Calculated properties

Calculations on Al2Zr2O7 in C2/m, no. 12 with rigid-ion Morse (force field) (remark: doubtful: it relaxed to a cell whose proportions differ from the given one's by over 8%) yield a V/N of 12 Å^3/atom.

Calculations on CoNiB2 in Amm2, no. 38 with SevenNet-l3i5 (machine-learned potential) yield a V/N of 8 Å^3/atom.

With GGA-PBEsol, we obtain for δ-MgB2H8 a V/N of 8 Å^3/atom.

With GGA-PBEsol, we obtain for VWO5 in Amm2, no. 38 a V/N of 12 Å^3/atom.

Calculations on Sc4Al3N7 in R-3m, no. 166 (R-3m order with 43% unlike pairs) with r²SCAN yield a V/N of 10 Å^3/atom.

Calculations on In3Al2As5 in R3m, no. 160 with GGA-PBEsol yield a V/N of 26 Å^3/atom.

With PET-OMat-S (machine-learned potential), we obtain for Ti2CoNiGe2 in Pmn21 (+2.4% biaxial strain in the (001) plane) a V/N of 14 Å^3/atom.

With DFT-LDA, we obtain for SnGeSeTe in Pm, no. 6 a V/N of 26 Å^3/atom.

With GGA-PBE, we obtain for NiAu2InSn in P3m1, no. 156 (at 3 GPa) a V/N of 20 Å^3/atom.

Calculations on SnZnS2 in Pm, no. 6 (+1% uniaxial strain along [100]) with rVV10 yield a V/N of 26 Å^3/atom.

With GGA-PBEsol, we obtain for Ta4CN in P312, no. 149 a V/N of 13 Å^3/atom.

With PBE+D3(BJ), we obtain for LiAuClI in Pmm2, no. 25 a V/N of 26 Å^3/atom.

With PBE+rVV10L, we obtain for Mo2S2SeTe in P3m1, no. 156 (+0.5% biaxial strain in the (0001) plane) a V/N of 21 Å^3/atom.

With PET-OMat-S (machine-learned potential), we obtain for TaRuC2 in P4/mmm, no. 123 a V/N of 11 Å^3/atom.

Calculations on Si7C3Ge4 in R3m (-3% biaxial strain in the (0001) plane) with GGA-PBE yield a V/N of 16 Å^3/atom.

In the lab, unstrained Cu3TeS3Cl (R3m) shows a volume of 20.25 Å³/atom (diffraction). Calculations on Cu3TeS3Cl in R3m, no. 160 (+1.6% biaxial strain in the (0001) plane) with GGA-PBE yield a V/N of 21 Å^3/atom.

With r²SCAN, we obtain for WMo2Al in Ama2, no. 40 (-1.2% uniaxial strain along [001]) a V/N of 15 Å^3/atom.

Calculations on Zn2NiO3 in P-3m1, no. 164 with r²SCAN+rVV10 yield a V/N of 9 Å^3/atom.

With DFT-LDA, we obtain for GeSiAs2Cl2 in C2, no. 5 (+0.75% biaxial strain in the (001) plane) a V/N of 27 Å^3/atom.

Calculations on NbMo in Cmmm, no. 65 (+1.5% biaxial strain in the (100) plane) with GGA-PBEsol yield a V/N of 17 Å^3/atom.

With MACE-MPA-0 (machine-learned potential), we obtain for Ti2V2Si3Ge in Pm, no. 6 (-1.2% uniaxial strain along [100]) a V/N of 14 Å^3/atom.

With GGA-PBEsol, we obtain for Pd2Ni6Ge7Si in Pm, no. 6 (-1% biaxial strain in the (001) plane) a V/N of 14 Å^3/atom.

With r²SCAN+rVV10, we obtain for CdHgSe2 in P-4m2, no. 115 (-4.5% biaxial strain in the (001) plane) a V/N of 28 Å^3/atom.

Calculations on Hf2ZrTiS8 in P-42m, no. 111 (at 7.5 GPa) with DFT-LDA yield a V/N of 18 Å^3/atom.